formula & space group & system & experimental value & functional & remark & result \\
\hline
BiLiO2 & P63/mmc & - & - & TASK & - & hole mass (harmonic mean over directions) 1.647 m_e \\
FeCo4Pt & P6/mmm & - & - & HSE06 & doubtful: the cells may be in different spin or electronic states, so their differences needn't come from the stated change & density of states within about 0.2 eV of the Fermi level 0.387 states/eV per atom; spin polarisation near the Fermi level -45.66 % \\
Ge3Si2C3 & Fmm2 & - & - & LDA & doubtful: it includes the strain energy of another functional's geometry & energy of formation 0.32 eV per atom \\
ZnIr7 & Fm-3m & - & - & r2SCAN & - & shear modulus (Hill average) 186.1 GPa; Young's modulus (Hill average) 472.2 GPa; elastic constant C11 512.4 GPa; elastic constant C12 253.4 GPa; elastic constant C44 237.3 GPa; Poisson's ratio (Hill average) 0.268 \\
ordered InSb0.5As0.5 & P-6m2 & - & - & SevenNet-l3i5 (machine-learned potential) & - & volume 26.9 Å³ per atom \\
LaCa3Se4 & Cmmm & - & - & MACE-MPA-0 (machine-learned potential) & - & volume 26.9 Å³ per atom \\
montroydite (mercuric oxide) & - & uniaxial ε_[100] = +1.5%, ε⊥ = 0 & - & LDA & - & theoretical smallest direct gap 1.385 eV \\
CoGaF6 & R-3 & at 10 GPa & - & r2SCAN & - & lattice constant a 4.606 Å; lattice constant c 13.10 Å; density 5.021 g/cm³; shortest distance from Co to its first shell of neighbours 1.885 Å; longest distance from Co to its first shell of neighbours 1.885 Å; change in volume -13.23 % \\
Ga2Co2Se5 & P-3m1 & - & - & BEEF-vdW & - & volume 22.1 Å³ per atom \\
Al5InNP3As2 & Pm & - & - & HSE06 & - & theoretical band gap 0.63 eV \\
Li2PbGeSe4 & I-42m & - & - & PBEsol & doubtful & mean electron mass 0.32 electron masses \\
Al4Cu4NiCo & Cm & at 3 GPa & - & r2SCAN & - & density of states within about 0.2 eV of the Fermi level 0.502 states/eV per atom \\
Na3Ba3Sb2Bi & P-62m & shear strain of +3.6% between the [11-20] and [0001] directions & - & HSE06 & - & mean electron mass 0.15 electron masses \\
BiScPb2O6 & R-3 & -0.75% axial strain in the [0001] direction & - & r2SCAN & - & mean electron mass 0.55 electron masses \\
RhTl2F6 & Fm-3m & -2% axial strain in the [110] direction & - & r2SCAN & - & largest spin moment on one atom 0.615 μB; energy relative to the unstrained cell -8.175 meV/atom; uniaxial stress, positive in tension -0.117 GPa \\
Zn5SeTe4 & I-4m2 & - & - & PBEsol & - & theoretical band gap 1.09 eV \\
TaCs2Cl6 & P-3m1 & - & TaCs2Cl6 (Fm-3m): volume 30.10 Å³/atom (200 K, diffraction) & PBEsol & - & volume 29.1 Å³ per atom \\
Ag5CuAs2S8 & C2 & at 1 GPa & - & HSE06 & - & theoretical band gap 1.65 eV \\
SrCaSnPbTe4 & P2/m & +1% uniaxial strain along [010] & - & MVS & - & hole mass (harmonic mean over directions) 0.333 m_e \\
Ti5Mo4Fe & P4/mmm & - & - & SevenNet-l3i5 (machine-learned potential) & - & energy of formation -0.30 eV per atom \\
Bi2Te3-type indium(III) telluride & - & at 2 GPa & - & r2SCAN+D3(BJ) & - & density of states within about 0.2 eV of the Fermi level 0.211 states/eV per atom \\
Cu3Ti2Hf2 & P3m1 & - & - & HSE06 & - & volume 16.2 Å³ per atom \\
Ba3Pb5O8 & I4mm & - & - & PBEsol & - & onset of strong absorption (10 per μm) 2.529 eV; reflectance at 589 nm 27.75 %; refractive index at 589 nm 3.200; extinction coefficient at 589 nm 0.275; refractive index at 193 nm 1.555; extinction coefficient at 193 nm 1.432 \\
WTi5Al2 & P-4m2 & - & - & PBEsol & - & energy of formation -0.20 eV per atom \\
CuLiPt2Mn4 & C222 & - & - & HSE06 & - & energy of formation -0.50 eV per atom \\
C52H46O4 & P-1 & - & - & r2SCAN+D3(BJ) & doubtful: the cell isn't fully relaxed & hole mass (harmonic mean over directions) 2.304 m_e \\
Ga2Sc & Cmcm & - & - & r2SCAN & - & energy of formation -0.47 eV per atom \\
Ru2ZrN & P4/nmm & - & - & r2SCAN & - & density of states within about 0.2 eV of the Fermi level 0.709 states/eV per atom; spin polarisation near the Fermi level -19.05 %; largest spin moment on one atom 0.957 μB \\
InAl11O17 & P63/mmc & -1% biaxial strain in the (10-10) plane & - & PBEsol & - & lowest optical phonon at the zone centre (negative if imaginary) 36.67 cm⁻¹; mean electronic relative permittivity 3.272; long-wavelength refractive index (mean over directions) 1.809 \\
Mn6O & P-31m & -1.5% axial strain in the [11-20] direction & - & r2SCAN & - & volume 9.9 Å³ per atom \\
Co4ReY & F-43m & - & - & r2SCAN & doubtful: two programs disagree under PBEsol & density of states within about 0.2 eV of the Fermi level 0.962 states/eV per atom; largest spin moment on one atom 1.804 μB \\
Mo2TiSiN2 & P4mm & - & - & r2SCAN+rVV10 & doubtful: it includes the strain energy of another functional's geometry & energy of formation -0.34 eV per atom \\